According to r²SCAN-L, W₂B₃ in Imm2 has a density of electronic states g(E) within roughly 0.2 eV on either side of the Fermi level of 0.268 states/eV per atom.
At the DFT (PBEsol) level, AlZr in P4/nmm (keeping the MgZr lattice) (remark: doubtful: two programs disagree under PBEsol) shows a density of electronic states g(E) within roughly 0.2 eV on either side of the Fermi level of 1.425 states/eV per atom, an intraband plasma frequency ω_p (isotropic average) of 4.111 eV, an in-plane Drude plasma frequency of 4.095 eV, a ħω_p,c of 4.142 eV, a ρ_0λ averaged over transport directions of 9.791 10⁻¹⁶ Ω m² and a c-axis resistivity–mean free path product of 10.15 10⁻¹⁶ Ω m².
According to MGGAC, ZrCuAl₂ in Cmcm has a density of electronic states g(E) within roughly 0.2 eV on either side of the Fermi level of 0.611 states/eV per atom.
According to DFT (PBEsol), NbNi₄ in I4/m has a density of electronic states g(E) within roughly 0.2 eV on either side of the Fermi level of 1.177 states/eV per atom, a G_VRH of 81.65 GPa, a Young's modulus (Voigt–Reuss–Hill average) of 219.2 GPa, an elastic stiffness coefficient c11 of 318.9 GPa, an elastic stiffness coefficient c12 of 175.3 GPa and an elastic stiffness coefficient c13 of 197.6 GPa.
At the DFT (PBEsol) level, Ga3AlNAs3 in Amm2 shows a density of electronic states g(E) within roughly 0.2 eV on either side of the Fermi level of 0.134 states/eV per atom.
According to DFT (PBEsol), KErTe₂ in R3̄m (remark: doubtful) has a density of electronic states g(E) within roughly 0.2 eV on either side of the Fermi level of 1.667 states/eV per atom.
At the DFT (PBEsol) level, Sc2HfIr2 in P-3m1 shows a density of electronic states g(E) within roughly 0.2 eV on either side of the Fermi level of 0.585 states/eV per atom.
According to DFT (PBEsol), V₄FeW₃ in Im3̄m (applied [110]–[001] shear of +3.6%) has a density of electronic states g(E) within roughly 0.2 eV on either side of the Fermi level of 0.541 states/eV per atom, an energy relative to the unstrained structure of 4.457 meV atom⁻¹ and a shearing stress (τ) of 3.145 GPa.
At the TPSS level, HfZnNiAl in F4̄3m shows a density of electronic states g(E) within roughly 0.2 eV on either side of the Fermi level of 0.366 states/eV per atom and an avg. Fermi velocity v_F of 6.138 10⁵ m/s.
At the LAK level, LaPdSi in P6̄m2 (uniaxial strain ∥ [11̄00]: -1.2%) shows a density of electronic states g(E) within roughly 0.2 eV on either side of the Fermi level of 0.643 states/eV per atom, an avg. Fermi velocity v_F of 4.435 10⁵ m/s, an energy relative to the unstrained structure of 0.840 meV atom⁻¹ and a uniaxial stress σ (positive in tension) of -0.973 GPa.
At the hybrid DFT (HSE06) level, AuCu in P6̄m2 shows a density of electronic states g(E) within roughly 0.2 eV on either side of the Fermi level of 0.223 states/eV per atom and an avg. Fermi velocity v_F of 14.77 10⁵ m/s.
According to DFT-LDA, TiCoPtAl in I-4m2 (remark: doubtful: the average over energy may be far from the value at the Fermi level itself, and can even change the other way) has a density of electronic states g(E) within roughly 0.2 eV on either side of the Fermi level of 0.548 states/eV per atom.
At the r²SCAN+SOC level, Co₂FeSi in Fm3̄m shows a density of electronic states g(E) within roughly 0.2 eV on either side of the Fermi level of 0.206 states/eV per atom, a largest single-site spin moment (m_max) of 3.092 μ_B and a maximum absolute site-resolved orbital moment m_orb of 0.038 μ_B. Measurements on it find an ordered moment of 2.6 μB (L2_1 full Heusler, for Fe, 300 K, XMCD at L2).
At the DFT (r2SCAN) level, In3AlNSb3 in Amm2 (+4.5% shear strain between [010] and [001]) shows a density of electronic states g(E) within roughly 0.2 eV on either side of the Fermi level of 0.208 states/eV per atom, an energy relative to the unstrained structure of 4.542 meV atom⁻¹ and a shearing stress (τ) of 1.176 GPa.
According to SCAN, HfPt₂Ga in P6₃/mmc (+1.5% equibiaxial strain in (112̄0), other strain components zero) has a density of electronic states g(E) within roughly 0.2 eV on either side of the Fermi level of 0.370 states/eV per atom.
According to DFT (PBEsol), CaBi in P6₃/mmc ((0001) in-plane biaxial strain of -0.8%) has a density of electronic states g(E) within roughly 0.2 eV on either side of the Fermi level of 0.342 states/eV per atom, an avg. Fermi velocity v_F of 7.792 10⁵ m/s and a mean biaxial stress (tension positive) of -0.678 GPa.
At the AM05+SOC level, Ta3Mo in Fm-3m shows a density of electronic states g(E) within roughly 0.2 eV on either side of the Fermi level of 1.059 states/eV per atom and an avg. Fermi velocity v_F of 5.996 10⁵ m/s.
At the DFT (r2SCAN) level, Au₂TiAl in P4/mmm shows a density of electronic states g(E) within roughly 0.2 eV on either side of the Fermi level of 0.472 states/eV per atom, a spin polarization near E_F of 17.96 %, a largest single-site spin moment (m_max) of 0.957 μ_B, an intraband plasma frequency ω_p (isotropic average) of 5.900 eV, an in-plane Drude plasma frequency of 6.295 eV and a ħω_p,c of 5.017 eV.
At the vdW-DF-cx level, MgHfPtPd in F4̄3m shows a density of electronic states g(E) within roughly 0.2 eV on either side of the Fermi level of 0.539 states/eV per atom and an avg. Fermi velocity v_F of 6.118 10⁵ m/s.
At the MGGAC level, MoVP in P-62m (on the lattice of NbVP) shows a density of electronic states g(E) within roughly 0.2 eV on either side of the Fermi level of 0.805 states/eV per atom.
At the DFT (r2SCAN) level, Pd3Au in I4/mmm (at 2 GPa) shows a density of electronic states g(E) within roughly 0.2 eV on either side of the Fermi level of 1.492 states/eV per atom and an avg. Fermi velocity v_F of 2.488 10⁵ m/s.
According to TASK, CaIrSn in P4/nmm has a density of electronic states g(E) within roughly 0.2 eV on either side of the Fermi level of 0.415 states/eV per atom.
According to HSE12s, CdTiTa in P4/nmm has a density of electronic states g(E) within roughly 0.2 eV on either side of the Fermi level of 0.500 states/eV per atom.
According to DFT (PBEsol), SrPd₇ in Fm3̄m (keeping the CaPd₇ lattice) has a density of electronic states g(E) within roughly 0.2 eV on either side of the Fermi level of 1.338 states/eV per atom.
According to DFT-LDA, CoPt₃ in C2/m ((001) in-plane biaxial strain of +1.2%) has a density of electronic states g(E) within roughly 0.2 eV on either side of the Fermi level of 1.302 states/eV per atom, an avg. Fermi velocity v_F of 3.114 10⁵ m/s, a spin polarization near E_F of -29.08 % and a largest single-site spin moment (m_max) of 1.956 μ_B. Experimentally, unstrained CoPt3 (Pm-3m) has an ordered moment of 1.64 μB (for Co, polarized neutron diffraction).
According to DFT (PBEsol), MgAgAl4 in C2/m (+1.6% biaxial strain in the (001) plane) has a density of electronic states g(E) within roughly 0.2 eV on either side of the Fermi level of 0.376 states/eV per atom and a mean biaxial stress (tension positive) of 1.323 GPa.
At the hybrid DFT (HSE06) level, Ta2CuAl in I4/mmm shows a density of electronic states g(E) within roughly 0.2 eV on either side of the Fermi level of 0.345 states/eV per atom and an avg. Fermi velocity v_F of 6.783 10⁵ m/s.
According to HISS, Sr₂ZnCd₃Sn₂Si₂ in C2 (keeping the Sr₂ZnCd₃Ge₂Si₂ lattice) has a density of electronic states g(E) within roughly 0.2 eV on either side of the Fermi level of 0.144 states/eV per atom.
At the DFT-LDA level, InSn in P4/mmm (uniaxial [100] strain of +2%, laterally clamped) shows a density of electronic states g(E) within roughly 0.2 eV on either side of the Fermi level of 0.522 states/eV per atom, an avg. Fermi velocity v_F of 10.89 10⁵ m/s and a uniaxial stress σ (positive in tension) of 1.804 GPa.
According to DFT (PBEsol), In4PNSb2 in Amm2 has a density of electronic states g(E) within roughly 0.2 eV on either side of the Fermi level of 0.344 states/eV per atom.
According to DFT (PBEsol), HfRhPtGa in I4̄m2 has a density of electronic states g(E) within roughly 0.2 eV on either side of the Fermi level of 0.224 states/eV per atom, an avg. Fermi velocity v_F of 3.340 10⁵ m/s, a G_VRH of 57.87 GPa, a Young's modulus (Voigt–Reuss–Hill average) of 158.9 GPa, an elastic stiffness coefficient c11 of 237.8 GPa and an elastic stiffness coefficient c12 of 207.0 GPa.
At the DFT (PBEsol) level, tetragonal Pt₂Si (applied [110]–[001] shear of +3.6%) shows a density of electronic states g(E) within roughly 0.2 eV on either side of the Fermi level of 0.249 states/eV per atom, an avg. Fermi velocity v_F of 10.40 10⁵ m/s, an energy relative to the unstrained structure of 3.852 meV atom⁻¹ and a shearing stress (τ) of 2.223 GPa.